compound; symmetry; case; method; remark; result; observed
WCrN; P4/nmm; -; OFR2; -; mean atomic volume 10.5 A^3/atom; -
Mo₈CuAg; P1̄; -; HISS; -; calculated E_gap 0.00 eV; -
hexagonal triberyllium dinitride; -; biaxially strained by +1.2% in the (0001) plane; DFT (PBEsol); -; "strain energy 3.437 meV atom⁻¹; average of the two in-plane principal stresses (tension taken as positive) 6.613 GPa"; -
Ba₂CrNbS₄O₂; I4/mmm; -; HISS; not the ground state; "largest normal-mode wavenumber at the simulation cell's Brillouin-zone center 747.0 cm⁻¹; largest on-site spin moment 2.679 μB"; -
Rb₅LiO₆; Imm2; -; MACE-MPA-0 (machine-learned potential); -; mean atomic volume 21.7 A^3/atom; -
beta-tellurium(VI) oxide; -; biaxially strained by -2% in the (0001) plane; hybrid DFT (HSE06); -; mean atomic volume 11.2 A^3/atom; unstrained TeO3 (R-3c): volume = 11.35 Å³/atom (diffraction)
Sc₄In₂AlN₇; R3m; -; DFT (LDA); doubtful: it includes the strain energy of another functional's geometry; formation energy -1.54 eV/atom; -
MnCo₂Ga₃; P4/mmm; biaxially strained by -3.6% in the (110) plane; DFT (LDA); -; net spin moment 0.38 μB/atom; -
Pb₄S₃Te; C2/m; -; DFT (PBEsol); -; calculated min. direct gap 0.350 eV; -
Zn₂BiSbO₆; R3̄; -; DFT (r2SCAN); without LO-TO splitting; maximum zone-center phonon frequency (no LO-TO splitting) 660 cm⁻¹; -
Ti₂GaN MAX phase; -; fixed Ti₂AlN cell; DFT (PBEsol); -; calculated E_gap 0.00 eV; -
Cs3RbAu2P2; Pm; +3% biaxial strain in the (001) plane, other dimensions held; DFT (r2SCAN); -; "average distance from each atom to its closest neighbor 3.036 angstrom; minimum first-shell distance around P 2.404 angstrom; maximum first-shell P–neighbour separation r_max 2.405 angstrom"; -
TaNiAl; P6̄m2; fixed TaNiGa cell; OFR2; -; net spin moment 0.04 μB/atom; -
BaNi₂Ge₂O₇; I4/mmm; -; rigid-ion Morse (force field); not the ground state; mean atomic volume 10.7 A^3/atom; -
GaAl₂As₃; I4̄m2; biaxially strained by +2.4% in the (110) plane; PET-OMAD-S (machine-learned potential); -; mean atomic volume 23.4 A^3/atom; -
BaCa₃SbTe₂Cl; Immm; -; AM05; doubtful: the cell and its end members may not have kept one structure; excess enthalpy over a mechanical mixture of I4/mmm Ba₄SbTe₂Cl and I4/mmm Ca₄SbTe₂Cl 28.92 meV atom⁻¹; -
Cu₄SnSiS₆; Cm; biaxially strained by -3.6% in the (001) plane; evGW@r2SCAN; -; calculated E_gap 1.09 eV; unstrained Cu2Sn0.5Si0.5S3 (alloy, Cc): band gap = 1.4 eV
GaAl₂N₃; Imm2; at a pressure of 5 GPa; DD-PBE0; -; calculated E_gap 5.05 eV; GaAl2N3 (alloy, P63mc): band gap = 4.87 eV (film, optical transmittance and reflectance)
Cs₂AgAuTe₂; P6̄m2; +1% [0001] uniaxial strain; DFT (PBEsol); -; mean atomic volume 36.0 A^3/atom; -
VNbSiGe; Pmm2; on the lattice of TiNbSiGe; HSE03; -; "near-Fermi-level density of states (DOS, window half-width ≈ 0.2 eV) 0.519 states/eV per atom; Fermi velocity averaged over the Fermi surface 5.580 10⁵ m/s"; -
pyrite-type platinum dinitride; -; -1.5% [001] uniaxial strain; hybrid DFT (HSE06); -; calculated E_gap 2.50 eV; -
Y₃Zr₃Sb₂As₄; P1̄; -; hybrid DFT (HSE06); -; formation energy -1.36 eV/atom; -
MoCu₂; I4/mmm; -; BEEF-vdW; -; Debye temperature ΘD from the average sound velocity 358.1 K; -
BaAgCuSi; R3m; -; DFT (PBEsol); -; "min. optical phonon freq. at Γ (imag. as negative) 68.87 cm⁻¹; phonon-limited in-plane resistivity ρab at 300 K 19.42 micro-ohm cm; phonon resistivity ρph parallel to c at T = 300 K 61.95 micro-ohm cm; electron-phonon coupling strength λ 0.463; electron mean free path λ (300 K) 7.025 nm"; -